Calculated properties

Within PBEsol, tetragonal Al₂PSb [P4̄m2] (-1% uniaxial strain along [100]) is found to have a bulk modulus of 69 GPa.

Experimentally, unstrained Y (α, P63/mmc) has an electron–phonon coupling constant of 0.3. hexagonal close-packed Y (+0.75% biaxial strain in the (11-20) plane) was studied in PBEsol, where its electron-phonon coupling constant λ equals 0.672 and its electrons' mean free path at 300 K equals 2.109 nm.

Within PBEsol, monoclinic Mg₄TeSe₃ [Cm] is found to have a mean electron mass of 0.19 electron masses.

cubic potassium silver bismuth chloride K₂AgBiCl₆ [Fm3̄m] was studied in r2SCAN, where its density equals 3.299 g/cm³, its mean distance to the nearest neighbour equals 2.885 Å, its lattice constant a equals 10.70 Å and its mean distance from the K site to its 12 nearest neighbours equals 3.782 Å.

Measurements on unstrained LaIrSi3 (I4mm) find a volume of 17.99 Å³/atom (diffraction). tetragonal lanthanum iridium silicide LaIrSi₃ [I4mm] (+2% biaxial strain in the (001) plane) was studied in PBEsol, where its volume equals 18.2 Å³ per atom.

In the lab, unstrained ZnTe (F-43m) shows a volume of 28.22 Å³/atom (diffraction). the zinc telluride ZnTe (-1.2% biaxial strain in the (001) plane) was studied in PET-MAD-S 1.6+D3(BJ) (machine-learned potential), where its volume equals 27.7 Å³ per atom.

Experimentally, BeS (F-43m) has a band gap of 5.5 eV. B3 BeS was studied in GW (G0W0 from PBEsol), where its calculated band gap equals 4.44 eV.

Within PBEsol+SOC, hexagonal tantalum niobium carbide TaNbC₂ [P6̄m2] is found to have a volume of 11.4 Å³ per atom.

Within r²SCAN+rVV10, cubic copper zinc nitride CuZnN [F4̄3m] is found to have a density of states within about 0.2 eV of the Fermi level of 0.121 states/eV per atom.

orthorhombic VPd₂ intermetallic [Immm] was studied in LDA, where its density of states within about 0.2 eV of the Fermi level equals 0.792 states/eV per atom and its mean Fermi velocity equals 4.174 10⁵ m/s.

zincblende SnGe was studied in PBEsol, where its density of states within about 0.4 eV of the Fermi level equals 0.066 states/eV per atom, its shear modulus (Hill average) equals 30.95 GPa, its Young's modulus (Hill average) equals 77.61 GPa, its highest zone-centre vibration of the computed cell equals 227.4 cm⁻¹, its energy of mixing from Ge and Sn in the Fd-3m structure equals 30.56 meV/atom and its Poisson's ratio (Hill average) equals 0.254.

tetragonal tantalum niobium carbide Ta₃NbC₄ [P4/mmm] was studied in PET-OMat-S (machine-learned potential), where its bulk modulus equals 309 GPa.

Within PET-OMat-S (machine-learned potential), hexagonal TiAgAl₂ intermetallic [P6̄m2] (remark: without LO-TO splitting) is found to have a top optical phonon of 318 cm⁻¹.

zincblende SiGe (-0.8% biaxial strain in the (001) plane) was studied in LDA, where its lowest optical phonon at the zone centre (negative if imaginary) equals 421.2 cm⁻¹.

tetragonal Ti₂CN [P4/mmm] was studied in PBEsol, where its density of states within about 0.2 eV of the Fermi level equals 0.306 states/eV per atom, its mean Fermi velocity equals 6.122 10⁵ m/s, its Drude plasma energy (mean over directions) equals 5.912 eV, its Drude plasma energy (in the basal plane) equals 5.795 eV, its Drude plasma energy (along c) equals 6.140 eV and its resistivity times mean free path, ρλ (mean over directions) equals 9.161 10⁻¹⁶ Ω m².

Within PBE, V3NbN4 [Pm-3m] is found to have a volume of 9.3 Å³ per atom.